DFT results

SrCaO2 (space group P4/mmm, No. 123), pressurized to 6 GPa | SCAN | calculated minimum vertical band gap 3.752 eV
CdIn2SiO6 (space group R3, No. 146) | B3LYP | calculated minimum vertical band gap 3.620 eV
CdIn2Se4 (cadmium indium selenide) (space group I-42m, No. 121) | GGA-PBEsol | calculated minimum vertical band gap 0.686 eV [experimental value: CdIn2Se4 (α, P-42m): smallest direct gap = 1.73 eV (absorption edge)]
Zn2HgSTe2 (space group Imm2, No. 44), cell parameters taken from Cd2HgSTe2 | HISS | calculated minimum vertical band gap 1.093 eV
Ga2SeS (space group P3m1, No. 156) | rVV10 | calculated minimum vertical band gap 0.682 eV
cubic potassium tantalate | HSEsol | calculated minimum vertical band gap 4.193 eV [experimental value: smallest direct gap = 4.15 eV (295 K, spectroscopic ellipsometry)]
LaGaO2S (space group P4mm) | DD-r²SCANH | calculated minimum vertical band gap 3.375 eV
Ca2SnSe3 (space group P-3m1), on the lattice of Ca2SnS3 | r²SCAN | calculated minimum vertical band gap 1.517 eV
Mg2AsI (space group R3m, No. 160) | HSE | calculated minimum vertical band gap 2.088 eV
KTaAs2 (space group I-42d, No. 122) | HSE | calculated minimum vertical band gap 1.087 eV
Sc2In2AlN5 (space group R3m, No. 160) | HISS | calculated minimum vertical band gap 4.215 eV
Ga3Al2As2Sb3 (space group R3m) | r²SCAN+D3(BJ) | calculated minimum vertical band gap 0.695 eV
CoAsO4 (space group C2/m, No. 12), +1.2% (100) biaxial strain | HISS | calculated minimum vertical band gap 5.358 eV
GaInAl2O6 (space group P-3m1, No. 164), cell parameters taken from ScInAl2O6 | mBEEF | calculated minimum vertical band gap 3.155 eV
ZnSnP2 (zinc tin phosphide) (space group P-4m2, No. 115), +1% (001) biaxial strain | HSE | calculated minimum vertical band gap 1.339 eV [experimental value: unstrained ZnSnP2 (I-42d): band gap = 1.45 eV (298 K)]
RaP2O6 (space group P-31m, No. 162), cell parameters taken from RaAs2O6 | r²SCAN+D3(BJ) | calculated minimum vertical band gap 4.391 eV
chalcopyrite silver gallium telluride, strained +3.6% in shear between [100] and [001] | DD-RSH-CAM | calculated minimum vertical band gap 1.293 eV [experimental value: unstrained AgGaTe2 (chalcopyrite, I-42d): band gap = 1.32 eV (300 K)]
RbTaO3 (rubidium tantalate) (space group Cmmm, No. 65), cell parameters taken from KTaO3 | HSE | calculated minimum vertical band gap 4.145 eV
Sr3Ag2Mg2P4 (space group P-3m1) | HSE | calculated minimum vertical band gap 1.286 eV
Zn6Te5S (space group Cm, No. 8) | HSE06+D3(BJ) | calculated minimum vertical band gap 1.593 eV
tetragonal zircon BiVO4 (space group I41/amd), -0.8% biaxial strain in the (001) plane | HSE | calculated minimum vertical band gap 3.657 eV
HfSSe (space group P3m1, No. 156), +1% (0001) biaxial strain | HSE12s | calculated minimum vertical band gap 1.955 eV
TiSiO4 (space group F-43m) | r²SCANh | calculated minimum vertical band gap 5.840 eV
CdTa2O6 (cadmium metatantalate) (space group Imm2, No. 44), cell parameters taken from ZnTa2O6 | HSE | calculated minimum vertical band gap 4.542 eV
InB3N4 (space group P-43m, No. 215), -1% (111) biaxial strain | RS-DDH | calculated minimum vertical band gap 4.765 eV
SO3 (sulfur trioxide) (space group P2_1/c, No. 14) | r²SCAN+D3(BJ)+SOC | calculated minimum vertical band gap 6.270 eV
CdZn3Te4 (space group P-43m, No. 215), cell parameters taken from PbZn3Te4 | mBEEF | calculated minimum vertical band gap 1.134 eV
CsRb3TeHI (space group Imm2, No. 44), strained +4.5% in shear between [100] and [010] | TASK | calculated minimum vertical band gap 4.583 eV
Na4SrP2 (space group R-3m, No. 166) | TASK | calculated minimum vertical band gap 2.661 eV
BaSbO3 (space group R-3), -1.5% biaxial strain in the (11-20) plane | HISS+SOC | calculated minimum vertical band gap 3.414 eV | energy difference ΔE with respect to the unstrained lattice 4.792 meV atom⁻¹ | mean in-plane stress σ∥ (positive = tensile) -3.624 GPa [experimental value: unstrained BaSbO3 (breathing-distorted cubic perovskite, Fm-3m): smallest direct gap = 2.54 eV (powder, 300 K, diffuse reflectance spectroscopy)]
HfSnS4 (space group C2/m, No. 12) | r²SCAN | calculated minimum vertical band gap 1.024 eV
ZnHg4Se5 (space group I-4) | HISS+SOC | calculated minimum vertical band gap 0.504 eV | hole effective mass (harmonic mean over directions) 0.097 m_0